Computed values

* Ta3Re3Co2B [P-62m]: r²SCAN elastic shear modulus 116 GPa, elastic modulus (E) 305 GPa
* Ba3 Br1 N4 Re1 [Pnma]: r²SCAN+rVV10 elastic shear modulus 22 GPa, elastic modulus (E) 58 GPa
* beta-tridymite silica: r²SCAN elastic shear modulus 58 GPa, elastic modulus (E) 154 GPa; vs measured: SiO2 (P3121): shear modulus 44.3 GPa (295 K, Voigt-Reuss-Hill average of measured elastic constants); SiO2 (amorphous, fused quartz): Young's modulus 73.1 GPa
* Co1 Ni1 [Pmma]: GGA-PBEsol elastic shear modulus 110 GPa, elastic modulus (E) 286 GPa; vs measured: Co1 Ni1 (fcc, Fm-3m): shear modulus 69.6 GPa, Young's modulus 183.4 GPa (tensile test)
* Be3 Hf2 Pt1 [P63/mmc]: GGA-PBEsol elastic shear modulus 106 GPa, elastic modulus (E) 259 GPa
* Ga3 Lu2 N3 Ti4 [Cmcm]: GGA-PBEsol elastic shear modulus 101 GPa, elastic modulus (E) 246 GPa
* C8 Ti15 [Cm]: r²SCAN elastic shear modulus 94 GPa, elastic modulus (E) 236 GPa
* Re4 Ta3 Zr1 [P4/mmm]: r²SCAN elastic shear modulus 129 GPa, elastic modulus (E) 334 GPa
* P1 V3 [I-4]: r²SCAN elastic shear modulus 101 GPa, elastic modulus (E) 261 GPa
* Ca1 Sb1 [P63/mmc]: r²SCAN elastic shear modulus 23.4 GPa, elastic modulus (E) 58.3 GPa
* Cu2 Mg11 S12 [P-3m1]: r²SCAN elastic shear modulus 48 GPa, elastic modulus (E) 120 GPa
* Be4 Ca2 Pt5 [Fmmm]: r²SCAN elastic shear modulus 62 GPa, elastic modulus (E) 159 GPa
* C1 Ta3 [C2/m]: r²SCAN elastic shear modulus 94 GPa, elastic modulus (E) 249 GPa
* Ca4 Pb3 Sn1 [P4/mmm]: GGA-PBEsol elastic shear modulus 24 GPa, elastic modulus (E) 59 GPa
* TaN [P-62m]: r²SCAN elastic shear modulus 199 GPa, elastic modulus (E) 497 GPa; vs measured: Young's modulus 575.65 GPa (ε, 293 K)
* As3 Cd4 F4 Sb1 Sr4 [P4mm]: r²SCAN+rVV10 elastic shear modulus 29 GPa, elastic modulus (E) 73 GPa
* Ni4Be2Zn [I4mm]: GGA-PBEsol elastic shear modulus 97 GPa, elastic modulus (E) 249 GPa
* Ti7BeB8C2 [P-3m1]: r²SCAN elastic shear modulus 183 GPa, elastic modulus (E) 418 GPa
* Ru1 Zr3 [P4/mmm]: r²SCAN elastic shear modulus 59 GPa, elastic modulus (E) 152 GPa
* In1 O1 Sc2 [P63/mmc]: r²SCAN elastic shear modulus 75 GPa, elastic modulus (E) 183 GPa
* MnP-type NiSi [Pnma]: r²SCAN elastic shear modulus 92 GPa, elastic modulus (E) 236 GPa; vs measured: NiSi (Pnma): Young's modulus 132 GPa (average in polycrystalline thin film)
* Ni3 Ta2 Zn1 [P63/mmc]: r²SCAN elastic shear modulus 98 GPa, elastic modulus (E) 256 GPa
* B4 Hf3 In1 [P-6m2]: r²SCAN elastic shear modulus 142 GPa, elastic modulus (E) 338 GPa
* Al3 Hf5 N1 [P63/mcm]: r²SCAN elastic shear modulus 91 GPa, elastic modulus (E) 224 GPa
* W9Re [P-1]: r²SCAN elastic shear modulus 162 GPa, elastic modulus (E) 416 GPa
* Ca2HfGeO6 [R3]: r²SCAN elastic shear modulus 67 GPa, elastic modulus (E) 174 GPa
* Al2 Mg1 Te4 [Fd-3m]: r²SCAN+rVV10 elastic shear modulus 22 GPa, elastic modulus (E) 57 GPa
* Fe2 Nd1 O5 Ra1 [P4/mmm]: r²SCAN elastic shear modulus 76 GPa, elastic modulus (E) 195 GPa
* V5B6 [Pmma]: r²SCAN elastic shear modulus 250 GPa, elastic modulus (E) 582 GPa
* Cu1 Lu6 Sn2 [P-62m]: r²SCAN+rVV10 elastic shear modulus 36 GPa, elastic modulus (E) 92 GPa
* B4 Ti3 W2 [Immm]: r²SCAN elastic shear modulus 172 GPa, elastic modulus (E) 422 GPa
* MgZnBe6O8 [I-4m2]: r²SCAN elastic shear modulus 111 GPa, elastic modulus (E) 280 GPa